At the r²SCAN level, As2CaPd2 (I4/mmm) shows a formation energy from the elements of -0.81 eV atom⁻¹. According to PET-MAD-S 1.6 (machine-learned potential), O5Sb2 (P21/c) (-1.6% biaxial strain in the (100) plane) has a cell volume per atom of 11.3 Å3/atom. Experiment gives unstrained O5Sb2 (C2/c) a volume of 11.37 Å³/atom (diffraction). According to PBEsol, an isolated sheet of InS has an ionization potential of 6.36 eV. According to PBE+rVV10L, CuAu-I ordered InGaAs2 (P-4m2) (remark: doubtful: it includes the strain energy of another functional's geometry) has a ΔE relative to Amm2 of 3.18 meV/atom.